DFT results

The (110) surface of Ge (Ia-3) (7.4 Å film, hydrogen-capped) was studied in GGA-PBEsol, where its surface energy γ relative to the bulk crystal and gas-phase H$_{2}$ equals 0.414 J m-2.
Within PBE0, the (0 1 0) surface of ScGa$_{2}$Al$_{3}$N$_{6}$ (No. 12) (13.4 Å film) is found to have an IP of 5.89 eV.
Cd2SnO4 (Pbam) was studied in GGA-PBEsol, where its volume equals 12.6 A^3/atom. In experiments on Cd2SnO4 (Pbam), the volume is 12.51 Å³/atom (diffraction).
Within WC, a $\mathrm{Se_{Cl}}$ center in antiperovskite Na$_{3}$OCl (1 in 8) is found to have a total magnetic moment per cell of 1 μB and a highest spin magnetic moment among all atomic sites of 0.191 μB.